| Compound | Symmetry | System | measured | Theory | Remark | Result |
|---|---|---|---|---|---|---|
| Li2GeSe3 | Imm2 | - | - | B3LYP | - | lowest optical phonon at the zone centre (negative if imaginary) 60.79 cm⁻¹ |
| Zr3La | P-6m2 | - | - | mBEEF | - | density of states within about 0.2 eV of the Fermi level 1.091 states/eV per atom; mean Fermi velocity 2.726 10⁵ m/s |
| GeSbTe3 | R-3 | - | - | PET-OMat-S+D3(BJ) (machine-learned potential) | - | volume 31 Å³/atom |
| TiNi2 | Cmcm | -1% uniaxial strain along [010] | - | r2SCAN | - | longest distance from Ni to its first shell of neighbours 2.717 Å; mean transverse strain 0.361 % |
| HfMgN2 | R-3m | - | - | PBEsol | without LO-TO splitting | highest zone-center phonon 643 cm-1 |
| ordered In0.5Al0.5P0.75Sb0.25 | Cm | - | - | SevenNet-l3i5 (machine-learned potential) | - | shear modulus (Hill average) 30.86 GPa; Young's modulus (Hill average) 78.55 GPa; Poisson's ratio (Hill average) 0.272; Vickers hardness (empirical estimate) 4.661 GPa; longitudinal speed of sound in a polycrystal 4.956 km/s; transverse speed of sound in a polycrystal 2.772 km/s |
| Cu2IrAg | P4/mmm | - | - | PET-OMAD-S (machine-learned potential) | without LO-TO splitting | highest zone-center phonon 243 cm-1 |
| RhGeO4 | Cmmm | - | - | vdW-DF3-opt1 | - | density of states within about 0.2 eV of the Fermi level 0.484 states/eV per atom |
| Al3PtLa2CaGe2 | Amm2 | - | - | PET-OMat-S (machine-learned potential) | - | volume 22 Å³/atom |
| YScIn2N4 | Pmm2 | -3% uniaxial strain along [001] | - | evGW0@r2SCAN | - | theoretical smallest direct gap 2.785 eV |
| Sr2Si2As3P | C2 | - | - | PBEsol | - | hole mass (harmonic mean over directions) 0.274 m_e; shear modulus (Hill average) 21.73 GPa; Young's modulus (Hill average) 57.11 GPa; highest zone-centre vibration of the computed cell 463.3 cm⁻¹; energy of mixing from SrSiAs2 and SrSiP2 in the I-42d structure 1.453 meV/atom; Poisson's ratio (Hill average) 0.314 |
| ScSb | P63/mmc | at 0.5 GPa | - | HSEsol | - | density of states within about 0.2 eV of the Fermi level 0.152 states/eV per atom; mean Fermi velocity 5.827 10⁵ m/s |
| ordered ZnSe0.25Te0.75 | R3m | - | - | r2SCAN | - | volume 27 Å³/atom |
| wurtzite GaP | P6_3mc | (10-10) plane strained biaxially by +1.5% | GaP (P63mc): band gap = 2.19 eV (nanostructure, film, 10 K, photoluminescence excitation) | HSE06 | - | theoretical band gap 2.0 eV |
| Rb2LaBiTe4 | P2/m | - | - | CAM-B3LYP | - | volume 41 Å³/atom |
| GaMgCaSr | F-43m | - | - | HSEsol | - | theoretical band gap 0.0 eV |